First-principles data

Q: What does HSE06 hybrid DFT give for high-temperature hexagonal BaAl<sub>2</sub>O<sub>4</sub> (-1.2% axial strain in the [0001] direction)?
A: The volume is 15 Å³/atom.
Experiment gives unstrained BaAl2O4 (P6322) a volume of 14.88 Å³/atom (diffraction).

Q: What does HSE06 hybrid DFT give for Hf3Ta4TiSi4 (Amm2) (+2% biaxial strain in the (001) plane)?
A: The volume is 17 Å³/atom.